Calculated properties

## MnFeNi2Ge2 (P-3m1, no. 164), superlattice period 1 + 1
revPBE results
N(E) within ~0.4 eV of E_F: 0.740 states/eV per atom
spin polarization near E_F: -35.56 %
largest local spin magnetic moment μ_spin: 3.143 μB

## AgGaSTe (P3m1)
PBEsol results
formation energy: -0.17 eV atom⁻¹

## PtPdTe2Se2 (P2/m, no. 10), superlattice period 1 + 1
PET-MAD-S 1.6 (machine-learned potential) results
atomic volume: 23.5 A^3/atom

## wurtzite zinc telluride (P63mc, no. 186)
GLLB-SC results
m_h* (harmonic average over directions): 0.243 m₀
measured: ZnTe (zincblende, F-43m): hole mass 0.65 m_e

## lead diiodide, isolated sheet, 180°-twisted bilayer, I-on-I stacking
PBE+D3(BJ) results
electron affinity (EA): 3.77 eV

## TaWCN (P3m1), 4 + 4 superlattice
LDA results
calculated bandgap: 0.00 eV

## Sc2PBi (R-3m, no. 166)
PBEsol results
N(E) within ~0.4 eV of E_F: 0.520 states/eV per atom

## TaNb3As2P2 (Pmm2, no. 25)
rVV10 results
N(E) within ~0.4 eV of E_F: 0.236 states/eV per atom

## Zn2PBr, isolated sheet, 180°-twisted bilayer, Br-on-Zn stacking
RPBE results
remark: doubtful
electron affinity (EA): 3.79 eV

## MoWB4 (P-3m1), 4 + 4 superlattice
WC results
calculated bandgap: 0.00 eV

## Hg4TeSSe2 (P3m1), 1 + 1 superlattice
PET-OMAD-S (machine-learned potential) results
atomic volume: 29.3 A^3/atom

## Ta2W2CN (P2/m, no. 10)
r²SCAN results
formation energy: -0.43 eV atom⁻¹

## Cs2Cd2Br3Cl3 (R-3m, no. 166), superlattice period 1 + 1
PBEsol results
Debye temperature from elastic wave velocities: 192.5 K

## ZrNbCN (P4/nmm), 2 + 2 superlattice
PBEsol results
theoretical density: 7.625 g/cm3
nearest-neighbor distance averaged over all atoms: 2.207 Å
lattice parameter a: 3.180 Å
c: 9.052 Å
average distance d_avg from Zr to the 6 nearest atoms: 2.259 Å
average distance d_avg from Nb to the 6 nearest atoms: 2.248 Å

## MoSeTe, isolated sheet, 180°-twisted bilayer, Te-on-Mo stacking
rev-vdW-DF2 results
interlayer binding energy of the bilayer: 0.351 J/m2

## Ge4S2TeSe (Pm, no. 6), superlattice period 1 + 1
PET-MAD-S 1.6 (machine-learned potential) results
remark: doubtful: it relaxed to a cell whose proportions differ from the given one's by over 8%
formation energy: -0.13 eV atom⁻¹

## BiSbSe3, isolated sheet, 180°-twisted bilayer, Se-on-Se stacking
HSE06+D3(BJ) results
calculated minimum direct band gap: 1.067 eV

## CdHgS2 (Pmn21, no. 31)
GLLB-SC results
average electron effective mass: 0.10 m₀

## CdMg3Se4 (Cm, no. 8)
r²SCAN results
m_h* (harmonic average over directions): 0.743 m₀

## Ca2Mg2As2IBr (Pmm2, no. 25), superlattice period 1 + 1
PBEsol results
atomic volume: 33.9 A^3/atom

## calcium magnesium silicide (Pnma, no. 62)
PBE results
atomic volume: 22.9 A^3/atom
measured: volume 22.68 Å³/atom (100 K, diffraction)

## Mg3In3Si2 (Pm)
PBE results
formation energy: 0.08 eV atom⁻¹

## Mg2AuAgZnCd (P-6m2), 1 + 1 superlattice
MACE-MPA-0 (machine-learned potential) results
Hill-averaged shear modulus G_H: 18.38 GPa
Hill Young's modulus E_H: 50.41 GPa
elastic stiffness constant C11: 113.7 GPa
elastic stiffness constant C12: 76.07 GPa
elastic stiffness constant C13: 33.43 GPa
elastic stiffness constant C33: 92.50 GPa

## MgCuCo2N (P4/mmm, no. 123), superlattice period 2 + 2
MACE-MPA-0 (machine-learned potential) results
formation energy: 0.20 eV atom⁻¹

## tungsten diselenide, isolated sheet
LDA results
remark: doubtful: it includes the strain energy of another functional's geometry
formation energy: -0.54 eV atom⁻¹

## Co2NiCu (P2/m, no. 10)
LDA results
calculated bandgap: 0.00 eV

## MoTe2, sheet, two layers, turned 180°, Te over a hollow
rev-vdW-DF2 results
lattice parameter a: 3.544 Å
nearest-neighbor distance averaged over all atoms: 2.732 Å
separation of the outermost nuclei along the surface normal: 10.89 Å
centre-to-centre interlayer spacing: 7.266 Å

## MgCdO2 (Cm, no. 8)
PBE results
average electron effective mass: 0.22 m₀

## Bi2Zn (I4/mmm, no. 139)
PBEsol results
formation energy: 0.15 eV atom⁻¹

## cobalt ditelluride, isolated sheet, bilayer, 0° twist, Te atop Co
r²SCAN results
work function φ: 5.11 eV

## HfZrTi2Ge4 (Pmm2, no. 25), superlattice period 1 + 1
PBE results
formation energy: -0.49 eV atom⁻¹

## SnPbSSe (P3m1), 2 + 2 superlattice
PET-MAD-S 1.6 (machine-learned potential) results
atomic volume: 28.3 A^3/atom